Simulation summary

[r2SCAN] PdSnY (Pnma): magnetization M = 0.00 Bohr magnetons per atom
[r2SCANh] Sc2SnTe4 (C2/m): magnetization M = 0.00 Bohr magnetons per atom
[r2SCAN] tin(II) orthophosphate (P2₁/c): magnetization M = 0.00 Bohr magnetons per atom
[r2SCAN+rVV10] F₈Mg₃Na₂ (Cmcm): magnetization M = 0.00 Bohr magnetons per atom
[r2SCAN] YAG (Y3Al5O12) (Ia-3d): magnetization M = 0.00 Bohr magnetons per atom
[r2SCAN] HgTl6 (R-3): magnetization M = 0.00 Bohr magnetons per atom
[r2SCAN] MnPbRh₂ (Fm3̄m): magnetization M = 1.26 Bohr magnetons per atom [experiment: saturation moment per atom 1.03 μB (saturation magnetisation)]
[r2SCAN+rVV10] F₃LiSn (R3m): magnetization M = 0.00 Bohr magnetons per atom